Calculated properties

crystal & symmetry & system & measured & method & volume [Å^3/atom] \\
\hline
tetragonal CoAg$_2$SiO$_4$ & I$\bar{4}$2m & - & - & HSE06 & 13.0 \\
tetragonal ordered TiIn$_{0.5}$Al$_{0.5}$ & P4/mmm & - & - & PET-OMat-S (machine-learned potential) & 17.7 \\
Mg2Zn3O5 & I4/mmm & +3% biaxial strain in the (001) plane & - & r2SCAN & 9.9 \\
orthorhombic Pt$_2$Hf & Cmcm & - & - & PBEsol & 16.7 \\
KCd2GaSe4 & I-4 & - & - & PBEsol & 29.5 \\
cubic ordered CoSi$_{0.75}$Ge$_{1.25}$ & P$\bar{4}$3m & - & - & SG4 & 13.7 \\
tetragonal FrGe$_2$F$_5$ & I4/mmm & - & - & HSE06 & 18.5 \\
orthorhombic ordered Sr$_{0.5}$Ca$_{0.5}$Ir$_2$Ge$_2$ & Cmmm & +1% (001) biaxial strain & - & BEEF-vdW & 19.4 \\
rhombohedral SnCu$_2$Cl$_6$ & R3 & -1.5% (0001) biaxial strain & - & rVV10 & 23.1 \\
monoclinic ordered AlNb$_2$Mo$_{0.5}$W$_{2.5}$ & Cm & - & - & PET-MAD-S 1.6 (machine-learned potential) & 16.3 \\
hexagonal GaPt$_2$Ti & P6$_3$/mmc & - & - & PBEsol & 15.8 \\
rhombohedral AgMgSr$_2$ & R3m & - & - & LDA & 35.2 \\
rhombohedral Be$_3$Sr$_3$SbAs$_2$H$_3$ & R3 & - & - & r2SCAN & 17.3 \\
monoclinic Fe$_6$La$_3$Si$_2$Ge & C2/m & - & - & r2SCAN & 19.1 \\
Cs2SrOsO6 & Fm-3m & - & - & HSEsol & 16.2 \\
trigonal Sn$_2$GeC$_5$ & P3m1 & - & - & r2SCAN & 12.6 \\
Ge₃SSeTe & Cm, #8 & - & - & PBEsol & 22.5 \\
CaAgInSe3 & Cm & - & - & PBEsol & 29.6 \\
orthorhombic Al$_4$AuPt$_5$Ca$_2$ & Cmmm & - & - & HSE12 & 17.9 \\
orthorhombic NaK$_2$Br$_3$ & Immm & - & - & r2SCAN & 32.8 \\
orthorhombic TiTe & Pnma & - & TiTe (P63/mmc): volume = 20.34 Å³/atom (diffraction) & SevenNet-l3i5 (machine-learned potential) & 21.5 \\
CaV2Ga4 & I4/mmm & - & - & r2SCAN-L & 16.3 \\
tetragonal ordered Rb$_2$S$_{0.5}$Se$_{0.5}$ & P4/mmm & +0.5% (001) biaxial strain & - & PBEsol & 40.1 \\
tetragonal Cu$_4$TiSc$_3$ & P4/mmm & - & - & PBEsol & 15.9 \\
CaAgBi & P63mc & - & - & HISS & 26.8 \\
trigonal ordered In$_{0.5}$Al$_{0.5}$N & P3m1 & ε_[1$\bar{1}$00] = +0.8%, uniaxial & - & PET-MAD-S 1.6 (machine-learned potential) & 12.9 \\
hexagonal MgLi & P$\bar{6}$m2 & - & - & SevenNet-l3i5 (machine-learned potential) & 21.2 \\
tetragonal ordered Ge$_{0.5}$Si$_{2.5}$C & I$\bar{4}$ & - & - & HSE06 & 14.6 \\
tetragonal ordered In$_{0.25}$Al$_{0.75}$P & P$\bar{4}$m2 & - & - & r2SCAN & 21.7 \\
tetragonal ordered ZnGe$_{0.5}$Si$_{0.5}$As$_2$ & I$\bar{4}$2m & - & - & PBEsol & 21.8 \\
monoclinic InOF & P2$_1$/c & - & InOF (Fddd): volume = 12.48 Å³/atom (diffraction) & r2SCAN & 12.6 \\
rhombohedral Zn$_3$BeSe$_4$ & R3m & - & - & PET-OMat-S (machine-learned potential) & 22.1 \\